Within HSE06, InKS2 (#160) (at the lattice parameters of TlInS2) is found to have a calculated lowest direct band-gap energy E_dir of 2.979 eV.
α-CO (P213) was studied in RS-DDH, where its calculated lowest direct band-gap energy E_dir equals 12.09 eV.
Within HISS, Ti2SiGeO8 (#119) (at the lattice parameters of Hf2SiGeO8) is found to have a calculated lowest direct band-gap energy E_dir of 4.659 eV.
Within HSE06, Li3Bi (P63/mmc) (on the lattice of Li3Sb) is found to have a calculated lowest direct band-gap energy E_dir of 1.656 eV.
Within optPBE-vdW, aluminum vanadate (#13) (under 3 GPa pressure) is found to have a calculated lowest direct band-gap energy E_dir of 1.490 eV.
Sn2Pb2SeSTe2 (#6) was studied in HSE06, where its calculated lowest direct band-gap energy E_dir equals 0.581 eV.
Within evGW0@r2SCAN, CdMgSSe (#156) (+3% biaxial (0001) strain at constant perpendicular cell length) is found to have a calculated lowest direct band-gap energy E_dir of 2.527 eV.
Within HSE06, PdCaSb2O6 (#146) (at the lattice parameters of CaPdBi2O6) is found to have a calculated lowest direct band-gap energy E_dir of 2.062 eV.
NbScSr2O6 (#12) (shear strain of +2.4% between the [001] and [010] directions) was studied in SCAN0, where its calculated lowest direct band-gap energy E_dir equals 5.676 eV.
ordered Hf0.5Zr0.5O2 (#7) (+1% biaxial (001) strain at constant perpendicular cell length) was studied in r2SCAN, where its calculated lowest direct band-gap energy E_dir equals 4.661 eV.
Ag2InGaSe4 (I-42m) was studied in r2SCAN+D3(BJ)-ATM, where its calculated lowest direct band-gap energy E_dir equals 0.299 eV. Experiment gives AgGa0.5In0.5Se2 (alloy, I-42d) a band gap of 1.4 eV (optical transmission edge).
SbInSe3 (P21/m) (on the lattice of SbInS3) was studied in HSE03, where its calculated lowest direct band-gap energy E_dir equals 1.126 eV. Experiment gives unstrained SbInSe3 (Pnma) a band gap of 0.92 eV (optical measurement).
GeSnO4 (P2/c) was studied in LDA, where its calculated lowest direct band-gap energy E_dir equals 1.844 eV.
Within evGW0@r2SCAN, hafnium oxide (#29) (uniaxial [001] strain of -4.5%, laterally clamped) is found to have a calculated lowest direct band-gap energy E_dir of 6.487 eV. In experiments on unstrained HfO2 (monoclinic, P21/c), the smallest direct gap is 5.61 eV (powder, 300 K, diffuse reflectance).
ZrMo2O8 (Pmn21) (-1% uniaxial strain along [010]) was studied in HSE06, where its calculated lowest direct band-gap energy E_dir equals 4.762 eV.
Within LDA, NaAgS (F-43m) is found to have a calculated lowest direct band-gap energy E_dir of 0.182 eV.
Within HISS, Ga3P2As (#31) is found to have a calculated lowest direct band-gap energy E_dir of 2.287 eV.
ordered PbS0.4Se0.6 (#139) (+3% equibiaxial strain in (001)) was studied in r2SCAN, where its calculated lowest direct band-gap energy E_dir equals 0.774 eV.
HfSeH2 (#160) (-0.75% equibiaxial strain in (0001)) was studied in vdW-DF3-opt1, where its calculated lowest direct band-gap energy E_dir equals 0.758 eV.
Within SCAN, magnesium germanium phosphide (#115) is found to have a calculated lowest direct band-gap energy E_dir of 0.544 eV. Measurements on MgGeP2 (sphalerite, F-43m) find a band gap of 2.0 eV.
stannite SnHgCu2S4 (+2% [110] uniaxial strain) was studied in HISS, where its calculated lowest direct band-gap energy E_dir equals 1.286 eV, its elastic strain energy equals 2.216 meV/atom and its uniaxial normal stress (compression negative) equals 1.709 GPa. In the lab, unstrained SnHgCu2S4 (I-42m) shows a band gap of 0.9 eV (powder, diffuse reflectance).
LiBO2 (C2/c) was studied in r2SCAN+D3(BJ), where its calculated lowest direct band-gap energy E_dir equals 6.576 eV. As measured, LiBO2 (P21/c) has an optical gap of 7.56 eV (vacuum-UV transmission cutoff).
SnZnGa2N4 (#6) was studied in LDA, where its calculated lowest direct band-gap energy E_dir equals 0.368 eV.
Within DSH, Cs2PdBr4 (I4/mmm) is found to have a calculated lowest direct band-gap energy E_dir of 5.328 eV.
Within optB88-vdW, AlGa2PO7 (Cm) is found to have a calculated lowest direct band-gap energy E_dir of 4.041 eV.
Within HSE06, PtKO6I (#149) (+0.75% equibiaxial strain in (11-20)) is found to have a calculated lowest direct band-gap energy E_dir of 3.871 eV.
AuKO (#139) was studied in HSE06, where its calculated lowest direct band-gap energy E_dir equals 2.982 eV.
ReK2RbO4 (#82) (under 15 GPa pressure) was studied in GW (G₀W₀@r2SCAN), where its calculated lowest direct band-gap energy E_dir equals 4.971 eV.
Within PBE0, GaAlIn4P2As4 (#8) (-1.5% equibiaxial strain in (001)) (remark: doubtful: the k-mesh, or the interpolation on it, may be too coarse) is found to have a calculated lowest direct band-gap energy E_dir of 1.698 eV.
Ga3AlSb4 (Amm2) was studied in HSE06, where its calculated lowest direct band-gap energy E_dir equals 0.882 eV.
Within HSE06, Mg2Si (Fm-3m) (+3% shear strain between [001] and [110]) is found to have a calculated lowest direct band-gap energy E_dir of 2.409 eV. In the lab, unstrained Mg2Si (antifluorite, Fm-3m) shows a smallest direct gap of 2.27 eV (E0 transition at k = 0, tentative assignment, electroreflectance).
rubidium tellurate (#139) was studied in HSE06 (remark: doubtful: two programs disagree under PBEsol), where its calculated lowest direct band-gap energy E_dir equals 3.750 eV.